DFT results

We ran DFT-r2SCAN on TiPtCuAl3 (Amm2) (at 3 GPa) and found that its density of states N(E) averaged over approximately E_F ± 0.2 eV is 0.419 states/eV per atom.

When ScY2Zn8In intermetallic (Pmm2, no. 25) is calculated with PET-MAD-S 1.6 (machine-learned potential), the compression modulus is 72 GPa.

We ran PET-OMAD-S (machine-learned potential) on OsAl2 (I4/mmm) (+0.8% biaxial strain in the (001) plane) and found that its V/N is 13.9 Å3/atom.

When yttrium scandium aluminum nitride (YSc2AlN4) (P2, no. 3) is calculated with DFT-PBE, the E_form is -1.54 eV/atom.

When murashkoite (FeP) ((010)-plane biaxial strain: +3%) is calculated with DFT-r2SCAN, the net magnetization is 0.00 Bohr magnetons per atom.

We ran PET-OMAD-S (machine-learned potential) on Ru2Ir2Cu3Al7 (P4mm) (+2.4% biaxial strain in the (100) plane) and found that its V/N is 13.4 Å3/atom.

We ran DFT-PBEsol on AlGa2Sb3 (Imm2) (at 8 GPa) and found that its G_VRH is 31.08 GPa, its Young's modulus (Voigt–Reuss–Hill average) is 83.34 GPa, its isotropic Poisson ratio (VRH) is 0.340, its longitudinal sound speed in the polycrystalline material is 4.735 km s⁻¹ and its speed of sound (shear waves, polycrystal) is 2.329 km s⁻¹.

We ran SevenNet-0 (machine-learned potential) on BiSi3 (Im-3m) (+1% biaxial strain in the (001) plane) and found that its strain energy E_s is 2.440 meV/atom and its average in-plane stress (σ_xx + σ_yy)/2 (tensile > 0) is 1.852 GPa.

We ran DFT-PBE on Ba2SnTiO6 (Fm-3m) (+1% biaxial strain in the (001) plane) and found that its V/N is 14.0 Å3/atom.

We ran DFT-PBE on lanthanum scandium tin silicide (La2Sc2SnSi) (I4mm, no. 107) and found that its density of states N(E) averaged over approximately E_F ± 0.2 eV is 1.404 states/eV per atom.

We ran DFT-PBE on PtCuSn2 intermetallic (Pnnm, no. 58) ((001)-plane biaxial strain: -3%) and found that its longest Pt–neighbour distance in the first coordination sphere is 2.766 Å.

When Li6SbBi (R-3m) (+1% biaxial strain in the (0001) plane) is calculated with PET-OMAD-S+D3(BJ) (machine-learned potential), the V/N is 16.5 Å3/atom.

When palladium nickel silicide (PdNiSi) (P-62m, no. 189) is calculated with PET-OMat-S (machine-learned potential), the V/N is 12.7 Å3/atom.

When K2Pd3CrO6 (R-3m) is calculated with PBE+U, the unit-cell parameter a is 6.052 Å and the lattice constant c is 18.96 Å.

We ran MACE-MPA-0 (machine-learned potential) on calcium nickel phosphide (Ca2Ni6P5) (I4/mmm, no. 139) (uniaxial strain ε = -3% along [001]) and found that its strain energy E_s is 6.006 meV/atom and its σ_uniaxial (tensile > 0) is -4.686 GPa.

We ran DFT-PBEsol on CdInAlO4 (R3m) and found that its hole eff. mass (directional harmonic avg.) is 2.585 m₀.

We ran PET-OMat-S (machine-learned potential) on Zr4C3N (Pm-3m, no. 221) and found that its V/N is 12.8 Å3/atom.

We ran DFT (LDA) on Sb2Te3 (C2/c, no. 15) (remark: doubtful: it includes the strain energy of another functional's geometry) and found that its relative energy vs. the C2/m polymorph is 58.71 meV/atom.

We ran DFT (LDA) on copper bismuth fluoride (CuBiF4) (R-3m, no. 166) and found that its E_form is -1.82 eV/atom.

When tantalum niobium titanium nitride (TaNbTiN3) (P-6m2, no. 187) (uniaxial strain ε = +1% along [11-20]) is calculated with DFT-PBEsol, the density of states N(E) averaged over approximately E_F ± 0.4 eV is 0.364 states/eV per atom.

We ran MACE-MPA-0 (machine-learned potential) on PbFe2SnO6 (P4/mmm) and found that its V/N is 12.2 Å3/atom.

When BaCaHf2O6 (I4mm) is calculated with DFT-r2SCAN, the theoretical density is 7.342 g/cc, the mean distance to the closest neighbouring atom is 2.163 Å, the unit-cell parameter a is 5.835 Å and the lattice constant c is 8.374 Å.

When WTeO6 (P21/c, no. 14) is calculated with DFT-r2SCAN (remark: doubtful: it includes the strain energy of another functional's geometry), the relative energy vs. the P4mm polymorph is -43.92 meV/atom.

We ran DFT-PBEsol on Bi2O2Se (I4/mmm, no. 139) and found that its elastic stiffness coefficient c33 is 126.6 GPa and its elastic stiffness coefficient c44 is 18.58 GPa.

When In3P2Sb (Imm2) is calculated with DFT-r2SCAN, the V/N is 28.6 Å3/atom.

When indium tantalum oxide (InTaO4) (Cmmm, no. 65) (with the lattice vectors of InVO4) is calculated with mBJ, the hole eff. mass (directional harmonic avg.) is 1.998 m₀.

We ran r2SCAN+rVV10 on PdAu intermetallic (R-3m, no. 166) (-1.5% (10-10) biaxial strain, out-of-plane dimension fixed) and found that its density of states N(E) averaged over approximately E_F ± 0.2 eV is 0.570 states/eV per atom, its Fermi-surface average of v_F is 5.572 10⁵ m/s, its strain energy E_s is 9.723 meV/atom and its average in-plane stress (σ_xx + σ_yy)/2 (tensile > 0) is -6.711 GPa.

We ran r2SCAN+D4 on indium aluminum sulfide (InAlS3) (Cm, no. 8) and found that its electron effective mass is 0.40 m₀.

When wurtzite GaSb is calculated with r2SCAN+D3(BJ), the elastic stiffness coefficient c33 is 126.8 GPa, the elastic stiffness coefficient c44 is 28.59 GPa, the isotropic Poisson ratio (VRH) is 0.250, the empirical Vickers hardness estimate is 5.137 GPa, the longitudinal sound speed in the polycrystalline material is 4.266 km s⁻¹ and the speed of sound (shear waves, polycrystal) is 2.463 km s⁻¹. In experiments on GaSb (F-43m), the Vickers hardness is 3.9 GPa, the longitudinal speed of sound is 4.26 km/s (298 K) and the transverse speed of sound is 2.52 km/s. In experiments on GaSb (zincblende, F-43m), the Poisson's ratio is 0.31.

We ran DFT-PBEsol on SnSeN2S (I-4m2, no. 119) and found that its E_form is 0.61 eV/atom.

When Ni3CoGe2Si2 (Pm, no. 6) ((010)-plane biaxial strain: -0.8%) is calculated with DFT-PBE, the density of states N(E) averaged over approximately E_F ± 0.2 eV is 0.304 states/eV per atom, the strain energy E_s is 0.491 meV/atom and the average in-plane stress (σ_xx + σ_yy)/2 (tensile > 0) is -0.854 GPa.

When Ga4Se3S (Cm) is calculated with r2SCAN+D3(BJ), the E_form is -0.71 eV/atom.